diamond cubic Si (Fd-3m, #227) / HSE06@PBE / calculated band gap 1.15 eV; vs experimental value: band gap 1.1 eV (diamond cubic)
CrP, thin film exposing the (001) face, approximately 9 Å thick, with Sb on the outermost P sites / PBEsol / calculated band gap 0.00 eV